Computed values

rocksalt RbBr
functional: HSE06@PBE
calculated smallest direct gap: 5.474 eV
expt.: band gap = 7.2 eV (NaCl structure)

ZnTe (space group F-43m)
functional: HSE06@PBE
calculated smallest direct gap: 2.202 eV
expt.: band gap = 2.26 eV

rock-salt CaSe (space group Fm-3m), at 1.5 GPa
functional: GW (G0W0 from PBE)
calculated smallest direct gap: 4.555 eV
expt.: CaSe (Fm-3m) at ambient pressure: smallest direct gap = 4.9 eV (at an unstated temperature)

ZnO
functional: WC
calculated smallest direct gap: 0.711 eV
expt.: band gap = 3.37 eV (300 K)

hexagonal diamond Si (space group P63/mmc), at 4 GPa
functional: SCC-DFTB (tight binding)
calculated smallest direct gap: 1.665 eV
expt.: Si (Fd-3m) at ambient pressure: smallest direct gap = 3.4 eV (298 K, at Γ)

cubic CdSe (space group F-43m), at 2 GPa
functional: GLLB-SC
calculated smallest direct gap: 1.546 eV
expt.: CdSe (zincblende, F-43m) at ambient pressure: band gap = 1.7 eV (300 K)

pyrite FeS2 (space group Pa-3), at 20 GPa
functional: HSE06
calculated smallest direct gap: 1.715 eV

Ca2PBr (space group R-3m)
functional: HSE06@PBE
calculated smallest direct gap: 2.718 eV

cubic BAs (space group F-43m), at 5 GPa
functional: HSE06@PBE
calculated smallest direct gap: 4.142 eV
expt.: BAs (zinc blende, F-43m) at ambient pressure: smallest direct gap = 4.12 eV (300 K, spectroscopic ellipsometry)

SrCP2 (space group R-3m)
functional: r2SCAN
calculated smallest direct gap: 1.173 eV

wurtzite MgTe
functional: HSE06@PBE
calculated smallest direct gap: 3.279 eV
expt.: band gap = 3.49 eV (β, wurtzite, direct)

C (space group Fd-3m)
functional: PBE0@PBE
calculated smallest direct gap: 7.635 eV
expt.: smallest direct gap = 7.02 eV (diamond, single crystal, 295 K, reflectance)

GaP
functional: HSE06@PBE
calculated smallest direct gap: 2.790 eV
expt.: smallest direct gap = 2.8 eV (zincblende, 0 K)

Ti2Pt2GeSi (space group P-4m2)
functional: GW (G0W0 from PBEsol)
calculated smallest direct gap: 1.296 eV

antifluorite K2S, at 4 GPa
functional: GW (G0W0 from PBE)
calculated smallest direct gap: 4.963 eV

ScInGaN3 (space group P3m1), +1.5% biaxial strain in the (0001) plane
functional: HSE06
calculated smallest direct gap: 2.881 eV